LaAlF6 (lanthanum aluminum fluoride) [Fm-3m, cubic] / r2SCAN / energy of formation: -4.1 eV per atom
KHS [P2_1/m, monoclinic] / HSEsol / volume: 22 Å³ per atom
AgCuHgSiS4 [I-4] / B3PW91 / calculated band gap: 1.8 eV
In2B2PSb3 [R3m] / PBEsol / calculated band gap: 0.0 eV
Na2In3Br5 [C2/m] / r2SCAN / static permittivity: 23
intermetallic SrLiZn [P4/nmm, tetragonal], in the SrMgZn lattice / MS1 / calculated band gap: 0.0 eV
MgBe3S2Se2 [R3m, rhombohedral] / PBEsol (remark: without LO-TO splitting) / top optical phonon: 616 cm⁻¹
BaPbNb2O6 (barium lead niobium oxide) [Fm-3m, cubic], under 7.5 GPa / PBEsol+DMFT / largest lasting moment of a d shell in the paramagnet: 0.180 μB / largest instantaneous moment of a d shell: 1.485 μB / mass enhancement of the quasiparticles: 1.202
intermetallic HfFeIrGa [F-43m, cubic] / revTPSS / density of states within about 0.2 eV of the Fermi level: 0.116 states/eV per atom
Ca4Ba2Se5S [C2, monoclinic] / PBEsol / static permittivity: 16
CaV2O6 (calcium vanadium oxide) [C2/m, monoclinic], (001)-plane biaxial strain: -4.5% / PET-MAD-S 1.6 (machine-learned potential) / energy relative to the unstrained cell: 15.34 meV/atom / mean in-plane stress, positive in tension: -3.599 GPa
MgZn2O3 (magnesium zinc oxide) [I-4m2, tetragonal], under 5 GPa / r2SCAN / calculated band gap: 2.0 eV [measured: MgZn2O3 (alloy, P63mc): band gap 3.99 eV (film, optical transmission)]
intermetallic Ta2Pb [I4/mmm, tetragonal], (110)-plane biaxial strain: -3.6% / PBEsol+SOC / density of states within about 0.2 eV of the Fermi level: 0.407 states/eV per atom / mean Fermi velocity: 4.506 10⁵ m/s
In2Ag2Se3S [C2, monoclinic] / HSE06 / calculated band gap: 1.1 eV
AlInAsSb [R3m, rhombohedral] / PBEsol / volume: 29 Å³ per atom
LaSi3Ge2 [Imm2, orthorhombic] / vdW-DF-cx / density of states within about 0.4 eV of the Fermi level: 0.447 states/eV per atom